Simulation summary

Within DFT (LDA), ordered Ge0.25Si0.75 in #160 ((0001)-plane biaxial strain: +0.75%) is found to have a V/N of 20 A^3/atom.

In experiments on RbLaO2 (R-3m) at ambient pressure, the volume is 19.82 Å³/atom (diffraction). Within DFT-PBEsol, RbLaO2 in #166 (under an applied pressure of 10 GPa) is found to have a V/N of 20 A^3/atom.

Within RPBE, Co3PdB2 in Fmm2 (spins alternating (100) planes) is found to have a magnetic moment per atom of 0.0 Bohr magnetons per atom.

Ge3SiC2 in P3m1 was studied in DFT-r2SCAN, where its V/N equals 17 A^3/atom.